Computed values

At the PBEsol level, ordered Hf0.25Zr0.5Ti0.25O2 (C222) (-2% uniaxial strain parallel to [100]) shows a volume of 13.4 A^3/atom.
According to SevenNet-0 (machine-learned potential), SrAl2ZrO6 (P4/mmm) has a volume of 10.4 A^3/atom.
At the Stillinger-Weber (force field) level, Hg4SSeTe2 (P3m1) (+2.4% uniaxial strain along [0001]) shows a volume of 30.1 A^3/atom.
According to MACE-MPA-0 (machine-learned potential), Tl2Na3Ag3Se4 (Cm) has a volume of 28.6 A^3/atom.
At the PBE level, ScNbGe2 (Amm2) shows a volume of 18.3 A^3/atom.
Measurements on NaNO2 (Imm2) find a volume of 13.00 Å³/atom (30 K, diffraction). According to PBEsol+D3, NaNO2 (Imm2) has a volume of 12.9 A^3/atom.
In the lab, YAlO3 (P63/mmc) at ambient pressure shows a volume of 12.34 Å³/atom (diffraction). According to PBEsol, YAlO3 (Imma) (under 2 GPa) has a volume of 10.0 A^3/atom.
At the MACE-MPA-0 (machine-learned potential) level, PbMg2SeTe2 (Imm2) shows a volume of 36.5 A^3/atom.
According to PBE, HfVO4 (Cmmm) has a volume of 11.4 A^3/atom.
At the MACE-MPA-0 (machine-learned potential) level, Si2Ge (P63/mmc) shows a volume of 16.5 A^3/atom.
According to PBE+D3, ordered AlTe0.25Se0.25S0.5 (P3m1) has a volume of 24.9 A^3/atom.
At the PET-OMat-S+D3(BJ) (machine-learned potential) level, MoSTe (R3m) shows a volume of 20.1 A^3/atom.